First-principles data

crystal  space group  functional  volume [Å³ per atom]  observed
BaAl2Si2  Pnma, No. 62  DFT (r2SCAN)  23.4  volume = 23.12 Å³/atom (10 K, diffraction)
NaBaIrH6  F-43m, No. 216  DFT (r2SCAN)  13.1  -
CH3Cl  Cmc2_1, No. 36  r2SCAN+D4  11.6  -
Na2Ca3AuSb3  Amm2, No. 38  LAK  27.9  -
MgAgZn  Imma, No. 74  DFT (PBEsol)  17.1  -
Na2ZnSiS4  I-4  DFT (r2SCAN)  22.0  -
SrPt2Si2  I4/mmm, No. 139  DFT (r2SCAN)  18.6  -
K2LiAlP2  Ibam, No. 72  r2SCAN+rVV10  22.6  -